A 2D sheet of rhombohedral BiSbSe<sub>3</sub> in R3m (N = 3 layers) was studied in optB86b-vdW (remark: doubtful: it includes the strain energy of another functional's geometry), where its cleavage energy equals 0.37 J/m². Within LDA, R-manganese dioxide (remark: not the ground state) is found to have a largest spin moment on one atom of 2.361 μB. In the lab, MnO2 (rutile, P42/mnm) shows an ordered moment of 2.34 μB (for Mn, neutron scattering). Pb on the Al site in β-nickel monoaluminide (on 1 of 16 sublattice sites) was studied in PET-OMat-S (machine-learned potential), where its substitution energy equals 3.09 eV. W2TiSnS8 in C2/m was studied in r2SCAN+D3(BJ) (remark: doubtful: the cell and its end members may not have kept one structure), where its energy of mixing from WSnS4 and WTiS4 in the Imma structure equals -5.255 meV/atom.